According to MACE-MPA-0 (machine-learned potential), ScGa2AlO6 (space group R3) has an E_f of -2.67 eV/atom. At the PET-MAD-S 1.6 (machine-learned potential) level, NiWNb2Mo4 (space group P4/mmm) (+1.5% biaxial strain in the (001) plane) shows a strain energy E_s of 6.275 meV/atom and a mean in-plane stress σ_∥ (positive = tensile) of 4.188 GPa. At the PBEsol level, Sc2AlInN4 (space group Cmmm) shows a configurational energy (P2/m ordering taken as zero) of -4.016 meV/atom. According to r²SCAN+D3(BJ)-ATM, RuSe2 (space group Pa-3) has a V/N of 17.6 A^3/atom. Experiment gives it a volume of 17.42 Å³/atom (diffraction). At the LDA level, AuScI4 (space group C2/m) shows a calculated band gap of 0.25 eV. According to HSE06@PBE, K2GaBO4 (space group F-43m) (at 7.5 GPa) has a calculated band gap of 5.59 eV. According to PBE, a sheet of SnZnS2 (on the lattice of SnZnSe2) has a hole eff. mass (directional harmonic avg.) of 1.280 m0. According to r²SCAN, HgGa (space group Aem2) has a volumetric mass density of 9.761 g cm⁻³, a mean nearest-neighbour distance of 2.729 Å, a unit-cell parameter a of 10.80 Å, a b of 4.715 Å, a cell length c of 7.226 Å and a ⟨d⟩ from the Hg site to its 7 NNs of 3.024 Å. At the PET-MAD-S 1.6 (machine-learned potential) level, Pt3IrGe2Si2 (space group Pm) (+1.5% biaxial strain in the (010) plane) shows a strain energy E_s of 4.498 meV/atom and a mean in-plane stress σ_∥ (positive = tensile) of 3.092 GPa. According to PET-OMat-S (machine-learned potential), Pb4Ti2Sb2O13 (space group Imm2) has a V/N of 14.0 A^3/atom. According to r²SCAN+rVV10, WTiS3Se (space group P3m1) (at 6 GPa) has a D(E) averaged from about 0.2 eV below to about 0.2 eV above E_F of 0.255 states/eV per atom. According to r²SCAN, CuO (space group P42/mmc) (+0.8% biaxial strain in the (001) plane) has a D(E) averaged from about 0.2 eV below to about 0.2 eV above E_F of 0.534 states/eV per atom, a Fermi velocity averaged over the Fermi surface of 3.089 10⁵ m/s, a strain energy E_s of 0.696 meV/atom and a mean in-plane stress σ_∥ (positive = tensile) of 1.530 GPa.